Calculated properties

When ScGeSbSe4 (space group Cmme) is calculated with PBE, the density is 5.202 g/cm³, the mean distance to the nearest neighbour is 2.772 Å, the lattice constant a is 7.912 Å, the lattice constant b is 11.11 Å, the lattice constant c is 8.068 Å and the mean distance from the Se site to its first shell of neighbours is 2.817 Å.
When LaPd2 (space group P6/mmm) (+2% biaxial strain in the (0001) plane) is calculated with PBEsol, the lattice constant a is 4.573 Å, the lattice constant c is 3.640 Å, the density is 8.861 g/cm³, the mean distance to the nearest neighbour is 2.829 Å, the shortest distance from La to its first shell of neighbours is 3.207 Å and the longest distance from La to its first shell of neighbours is 3.207 Å.
When hexagonal YFO (space group P63/mmc) is calculated with LDA (remark: not the ground state; doubtful), the volume is 11.6 Å³/atom. In the lab, YFeO3 (Pnma) shows a volume of 11.19 Å³/atom (diffraction).
When a sheet of Pt3TeS2Se3 (-1% biaxial strain in its plane) is calculated with WC, the computed band gap is 1.37 eV.